DFT results

As measured, CeO2 (fluorite, Fm-3m) at ambient pressure has a band gap of 3.23 eV (diffuse reflectance). PBE0 predicts that ceria (CeO2) (space group Fm-3m) (at 10 GPa) has a computed band gap of 4.54 eV.